We ran r2SCAN+rVV10 on BaSe₃Zr [#63] and found that its enthalpy of formation is -1.9 eV/atom. We ran PBE on BrFeMn₂O₄ [#129] and found that its density is 3.75 g/cm³, its energy relative to competing phases is 101 meV atom⁻¹ and its E_coh per atom is 4.62 eV/atom. We ran r2SCAN on Cr₃Cs₂S₄ [#8] and found that its maximum atomic magnetic moment μ_max is 3.19 μ_B, its μ_0M_s is 0.00 T and its min(E_non-FM) − E_FM is -175 meV per magnetic atom. When CdLi₆Se₄ [#111] is calculated with HSEsol, the enthalpy of formation is -1.2 eV/atom. When Cl₂NbSe₂ [#2] is calculated with r2SCAN+rVV10, the enthalpy of formation is -1.2 eV/atom. When CrO₂ [#12] is calculated with r2SCAN, the maximum atomic magnetic moment μ_max is 1.87 μ_B, the μ_0M_s is 0.80 T, the magnitude of the spin polarization at the Fermi level is 100 % and the min(E_non-FM) − E_FM is 20 meV per magnetic atom. Experiment gives CrO2 (P42/mnm) a saturation magnetisation of 0.647 T (298 K). We ran HSE06 on SeTe₃W₂ [#2] and found that its calculated E_g is 0.0 eV. When BNiO₃ [#148] (compare: mixture) is calculated with PBEsol, the volume V from the PBE functional revised for solids (PBEsol) is 8.11 Å³ per atom, the E_f (PBEsol) is -1.560 eV/atom and the maximum local magnetic moment (PBEsol) is 1.23 μ_B. We ran r2SCAN+rVV10 on MnPdTe [#129] and found that its cell volume per atom is 20 Å³ per atom. When Mn₂O₄V [#36] is calculated with r2SCAN, the magnetic moment per atom is 0.0 Bohr magnetons per atom. We ran r2SCAN+rVV10 on Ca₂Cu₄La₂O₉ [#12] and found that its magnetic moment per atom is 0.0 Bohr magnetons per atom. We ran r2SCAN+rVV10 on RbSb₂ [#12] and found that its calculated E_g is 0.6 eV. We ran DD-RSH-CAM with spin-orbit coupling on InGa3N4 [Pmn21] and found that its calculated E_g is 2.7 eV. When In0.25Ga0.75N (alloy, wurtzite, P63mc) is measured, the band gap is 2.71 eV (film, spectroscopic ellipsometry). When Li₃O₄Os [#15] is calculated with r2SCAN, the enthalpy of formation is -1.8 eV/atom. When As₂O₇Pb₂ [#12] is calculated with HSE06, the magnetic moment per atom is 0.0 Bohr magnetons per atom. We ran r2SCAN on CaZn [#221] and found that its density is 3.59 g/cm³, its energy relative to competing phases is 22 meV atom⁻¹, its E_coh per atom is 2.01 eV/atom and its density of states at the Fermi energy is 0.60 per eV per atom. As measured, CaZn (CrB type, Cmcm) has a density of 3.23 g/cm³ (X-ray density, X-ray diffraction). When Ti9O [P-1] is calculated with PBE, the cell volume per atom is 16 Å³ per atom. When CsMn2Zn2Sb3 [P63/mmc] is calculated with r2SCAN+rVV10, the density is 5.50 g/cm³ and the E_coh per atom is 2.70 eV/atom. We ran r2SCAN+rVV10 on MoBr2F2 [Cmce] and found that its current spin polarization along the optimal direction is 0.0 %, its max. AM spin splitting is 0.00 eV, its average altermagnetic spin splitting is 0.000 eV and its energy of the lowest non-altermagnetic order relative to the lowest altermagnetic order is 0.0 meV per magnetic atom. We ran PBE on Cs₂HgSn [#63] and found that its magnetic moment per atom is 0.0 Bohr magnetons per atom. We ran r2SCAN on Pb2IF3 [C2] and found that its magnetic moment per atom is 0.0 Bohr magnetons per atom. We ran HSE06 on BiBr₅Ca₄ [#12] and found that its calculated direct gap E_g^dir is 1.84 eV. We ran r2SCAN+rVV10 on CsPaS₃ [#221] and found that its rigidity modulus is 37 GPa and its elastic modulus is 94 GPa. When Mn₂NiO₆Sb [#1] is calculated with PBE+U, the cell volume per atom is 11 Å³ per atom. When MnNiO₆W [#102] is calculated with r2SCAN+U, the density is 7.10 g/cm³. When N₂SnSr [#166] is calculated with HSE06, the calculated direct gap E_g^dir is 2.16 eV. We ran r2SCAN+U on Na3MoF6 [P21/c] and found that its current spin polarization along the optimal direction is 0.0 %, its max. AM spin splitting is 0.00 eV, its average altermagnetic spin splitting is 0.000 eV and its energy of the lowest non-altermagnetic order relative to the lowest altermagnetic order is -0.1 meV per magnetic atom. When Be₂N₂OSi [#186] is calculated with r2SCAN, the cell volume per atom is 8 Å³ per atom. When Ca₃Cl₂Si [#71] is calculated with a learned potential, on a structure that the potential relaxed and DFT didn't, the MLIP-relaxed volume (no DFT relaxation) is 26.49 Å³ per atom, the MLIP formation energy (MLIP-relaxed structure, no DFT relaxation) is -1.548 eV/atom and the ΔE_MLIP vs. competing phases (MLIP-relaxed, not DFT-relaxed) is 81 meV atom⁻¹. We ran r2SCAN+U on F₈LuU [#81] and found that its density is 7.59 g/cm³ and its energy relative to competing phases is 26 meV atom⁻¹. When Al₂Co₄TaTi [#166] is calculated with r2SCAN, the min(E_non-FM) − E_FM is 46 meV per magnetic atom. When BiMgPt₂ [#225] is calculated with r2SCAN, the bulk modulus is 127 GPa.